Computed values

ScIr2In [No. 225] by DFT-r2SCAN -> volume 16.5 Å³/atom
Na2CuV2F14 [No. 5] by r2SCAN+U+rVV10 -> volume 12.6 Å³/atom
Pd3HgSn8 [Pm-3m] by DFT-r2SCAN -> volume 24.2 Å³/atom
MnTi3S6 [No. 148] by r2SCAN+rVV10 -> volume 17.9 Å³/atom
TlBS3 [No. 14] by DFT-PBE -> volume 23.4 Å³/atom; vs experiment: volume = 21.44 Å³/atom (diffraction)
CuF4 [No. 43] by DFT-r2SCAN -> volume 11.2 Å³/atom
LuTa3B5 [No. 63] by DFT-PBE -> volume 11.2 Å³/atom
HfTaGaC [No. 160] by DFT-r2SCAN -> volume 15.1 Å³/atom